(0001)-oriented Mg2Sc3Pd4 surface (space group No. 164), 8.7 Å thick by r2SCAN => surface energy γ 0.99 J/m2
CrPd2O6 (space group No. 12) by r2SCAN+rVV10 => average interlayer distance d 4.303 Å
(110)-oriented ScZrZn2 surface (space group No. 225), 4.7 Å thick by HSE06 (remark: doubtful) => N(E) within ~0.2 eV of E_F 0.716 states/eV per atom
AuAg4Sn, thin (010)-oriented layer, thickness ≈ 9 Å, indices referred to the ordered cell, Sb substituted for the outermost Sn by LDA => electron work function 4.76 eV
YRh2Sn (space group No. 194) by N12 => N(E) within ~0.2 eV of E_F 0.746 states/eV per atom
(110)-oriented Ba3Au surface (space group No. 63), 4.2 Å thick by r2SCAN => average nearest-neighbor distance 3.376 Å, slab thickness between the outermost nuclei 3.846 Å, minimum interatomic distance 3.221 Å
mullite-type Bi2Al4O9, As_{O} center (site 3 of 4), 1 in every 18 substituted by r2SCAN => net spin magnetic moment per cell 1 μB, maximum spin magnetic moment on a single atom 0.429 μB
(10-11)-oriented RhPt2Ga2 surface (space group No. 164), 8.8 Å thick by PBEsol => N(E) within ~0.2 eV of E_F 0.514 states/eV per atom
Sc2FePt, (110) film, about 11 Å thick, with Cu for the outermost Fe by r2SCAN (remark: doubtful) => N(E) within ~0.2 eV of E_F 0.360 states/eV per atom
CuZnRhO4 (space group No. 74) by SCAN+rVV10 => N(E) within ~0.4 eV of E_F 0.584 states/eV per atom
KCu3Se2 (space group No. 12), Ni_{Cu} center (9-fold site), 1 in every 18 substituted by r2SCAN => unit-cell parameter a 15.09 Å, b 4.002 Å, c-axis length 8.411 Å, average nearest-neighbor distance at the 9-coordinate dopant site 2.638 Å, relative change in mean atomic volume -0.274 %
SrPd2SiAs (space group No. 107), Pd_{i}^0 center, 25 atoms per supercell by PBEsol => N(E) within ~0.4 eV of E_F 0.454 states/eV per atom
(100)-oriented SrPdSi3 surface (space group No. 107), 8.5 Å thick by PBEsol (remark: doubtful) => N(E) within ~0.2 eV of E_F 0.360 states/eV per atom
WMo9Ge6 (space group C2), Nb substituting for Mo (6-fold site), 1 in 18 by vdW-DF-cx (remark: doubtful: it includes the strain energy of another functional's geometry) => ΔE_sub -0.35 eV
Sr2MoW3S12 (space group No. 5) by PBEsol (remark: doubtful) => direction-averaged hole mass m_h (harmonic mean) 1.075 m_0
HfNb5C3N3 (space group No. 156), V_{N}^0 center (site 1 of 3), 48 atoms per supercell by HSE06 => N(E) within ~0.4 eV of E_F 0.275 states/eV per atom
ScCoP (space group No. 157), V_{P}^0 center (next to 6 Co and 3 Sc), 27 atoms per supercell by r2SCAN => mean radial shift ⟨Δr⟩ of the defect's first neighbours (negative if inward) -0.005 Å, maximum change in position of a host atom 0.407 Å
Ag2Cu4BiAsSe8 (space group No. 38) by r2SCAN+D3(BJ)-ATM => formation energy -0.15 eV/atom
W2Ru3Ir3 (space group Pm), neutral W-on-Ir antisite (site 1 of 3), 32-atom cell by r2SCAN => N(E) within ~0.4 eV of E_F 0.582 states/eV per atom
(100)-oriented TiTaW4 surface (space group No. 65), 6.7 Å thick by PBEsol => N(E) within ~0.2 eV of E_F 1.143 states/eV per atom
(001)-oriented NiCu surface (space group No. 12), 15.4 Å thick by PBEsol (remark: doubtful) => magnetization M 0.01 μ_B/atom
Rb4IrO4 (space group I4/m), (100) surface, 16.3 Å film by r2SCAN (remark: not the ground state) => surface energy γ 0.51 J/m2
(001)-oriented Sc2Ni6Si surface (space group No. 12), 10.7 Å thick by SevenNet-l3i5 (machine-learned potential) => surface energy γ 1.42 J/m2
(100)-oriented Y2Sc5N7 surface (space group No. 12), 10.2 Å thick by HISS+SOC => theoretical E_g^dir 2.502 eV
SrMg2PtIn (space group I4mm), (100) surface, 8.7 Å film by HSE06 => theoretical electronic band gap 0.00 eV
(110)-oriented IrCoAl2 surface (space group No. 123), 6.2 Å thick by HSE06 => magnetization M 0.32 μ_B/atom
AsP (space group No. 166) by HSE06+D3(BJ) => theoretical electronic band gap 0.00 eV [experiment: P0.5As0.5 (alloy, Cmce): band gap 0.26 eV (absorption edge from polarised infrared reflection)]
TaRhCoZn (space group No. 119) by r2SCAN => unit-cell parameter a 4.017 Å, c-axis length 6.732 Å
SrTe2 (space group I4/mcm), (100) surface, 13.8 Å film by N12-SX => CBM depth below vacuum 3.27 eV
BaAgCrTe3 (space group No. 11) by HISS => magnetization M 0.50 μ_B/atom
MnGaSn (space group No. 139) by PET-OMat-S (machine-learned potential) (remark: without LO-TO splitting) => top zone-centre optical mode 221 cm⁻¹
K2NiO2 (space group No. 139) by PBEsol => maximum spin magnetic moment on a single atom 1.217 μB